First-principles data

r2SCAN+rVV10 predicts that MnTiS4 (P2/m) has a layer thickness between outermost nuclei of 2.79 Å, a layer strain when freed of 0.0 %, a layer spacing in the crystal of 5.73 Å and a shortest contact between layers of 3.55 Å. r2SCAN with HSE06 band edges predicts that a C_P center in InAlP2 (I-42d) (in the growth environment that most promotes this defect) has a formation energy with Fermi level in mid gap of 1.81 eV. DFT-r2SCAN gives cubic quadruple perovskite LaMn7O12 a net moment of 1.40 μB/atom. In the lab, LaMn7O12 (C2/m) shows a net moment of 0.2 μB/atom (a remanent moment, at a low temperature, by magnetisation measurements, on a polycrystal). DFT-HSE06 gives the (V_La–Zr_La) defect complex in hexagonal La2O3 (remark: the host may rearrange around Zr_La–v_La(+1); the host may rearrange around Zr_La–v_La(0)) a transition level above valence band (+1/0) of 0.79 eV and a transition level below conduction band (+1/0) of 4.52 eV.